Calculated properties

r²SCAN+rVV10 gives CuSe (P4/nmm, No. 129) a DOS within ~0.2 eV of E_F of 0.664 states/eV per atom and a mean Fermi velocity ⟨v_F⟩ of 4.616 10⁵ m/s. PBE+D4 predicts that Ga8Se7S (P3m1, No. 156) has a calculated widest DOS gap near the Fermi level E_F of 0.805 eV and a calculated E_gap (HOMO-LUMO) of 0.805 eV. As measured, GaP0.5As0.5 (alloy, F-43m) has a smallest direct gap of 2.04 eV (polycrystal, 1e+17 carriers per cm³, 300 K, electroreflectance). HSEsol predicts that CuPt-ordered Ga2PAs has a calculated minimum direct band gap of 1.825 eV. As measured, bulk PbBr2 (Pnma) has a band gap of 4.1 eV (8 K, two-photon excitation spectroscopy). rVV10 predicts that a two-dimensional structure of PbBr2 (P3m1, No. 156) (1-layer slab) has a calculated minimum direct band gap of 3.032 eV. LDA gives the (001) surface of TiGeSi (C2/c) (6.5 Å film) a DOS within ~0.2 eV of E_F of 0.981 states/eV per atom. HSE06@PBE gives the (110) surface of HfSiO4 (I41/amd) (4.7 Å film) an E_vac − E_VBM of 9.13 eV. HSE06@PBE gives a two-dimensional structure of HfZr3Se8 (P-3m1, No. 164) (3-layer-thick film) an E_vac − E_VBM of 5.91 eV. As measured, FeTe (P63/mmc) has a volume of 17.67 Å³/atom (diffraction). rev-vdW-DF2 predicts that tetragonal FeTe (P4/nmm) has a volume per atom of 21.1 Å³/atom. optB86b-vdW predicts that a two-dimensional structure of HfSnS2Se2 (Pm, No. 6) (2-layer-thick film) (remark: doubtful) has a work function of 5.99 eV. r2SCAN predicts that a neutral Co-on-Ti antisite in C15 TiCo2 (Fd-3m) (24-atom cell, Ti-rich) (remark: doubtful: the cells may be in different spin or electronic states, so their differences needn't come from the stated change) has a defect formation enthalpy ΔH_f of -1.10 eV. PBE gives the (10-10) surface of PdAuSn2 (P-3m1) (11.0 Å film) (remark: doubtful: the k-mesh, or the interpolation on it, may be too coarse) a DOS within ~0.2 eV of E_F of 0.523 states/eV per atom. r²SCAN+D3(BJ) gives an I atom occupying a Se lattice site (I_Se) (site 2 of 3) in ZrPt2Se6 (P-3m1, No. 164) (1 out of 24) (remark: doubtful: the reference from which the result counts may be unsound) a ΔE_sub of 0.71 eV.